Calculated properties

Formula	Symmetry	System	Theory	Result	experimental value
Ca$_{2}$WSeO$_{8}$	P2/c	under uniaxial strain of +1.5% in the [100] direction	DFT (PBEsol)	m$_{h}$* (harmonic average over directions) 2.245 m_e; strain energy 0.644 meV atom⁻¹; uniaxial tensile stress (negative in compression) 1.248 GPa	-
NiPS$_{3}$	C2/m	under uniaxial strain of +1% in the [100] direction	r2SCAN+rVV10	m$_{h}$* (harmonic average over directions) 0.986 m_e; largest single-site spin moment (m$_{max}$) 1.361 μB; strain energy 0.755 meV atom⁻¹; uniaxial tensile stress (negative in compression) 1.415 GPa	unstrained NiPS3 (C2/m): ordered moment = 1.05 μB (for Ni, by neutron diffraction)